At the PET-OMAD-S (machine-learned potential) level, LiCuB2Si2 [P-3m1] (at 3 GPa) shows a volume of 11.7 Å³/atom.
As measured, unstrained MgS (Fm-3m) has a volume of 17.61 Å³/atom (diffraction). At the LDA level, magnesium sulfide (MgS) [P6₃mc] (-2.4% biaxial strain in the (0001) plane) shows a volume of 21.4 Å³/atom.
According to revPBE, In₂AlAs₃ [Imm2] has a theoretical smallest direct gap of 0.164 eV.
As measured, GeO2 (rutile, P42/mnm) has an optical gap of 5.35 eV (direct-allowed transition). At the LDA level, germanium dioxide (GeO₂) [P4₁2₁2] (remark: doubtful) shows a theoretical band gap of 3.37 eV.
According to PBE, Mo2CoNiSi2 [R-3m] (remark: doubtful: it includes the strain energy of another functional's geometry) has an energy of formation of 0.10 eV/atom.
At the HSE06 level, Pb5STe4 [I4/mmm] (+2% biaxial strain in the (001) plane, other dimensions held) shows a theoretical smallest direct gap of 0.862 eV.
According to r2SCAN, CuIn₃As₂Se₂ [P4̄m2] has an energy of formation of -0.47 eV/atom.
At the r2SCAN level, Ag2CuSn [P3m1] (at 7.5 GPa) shows a volume of 16.8 Å³/atom.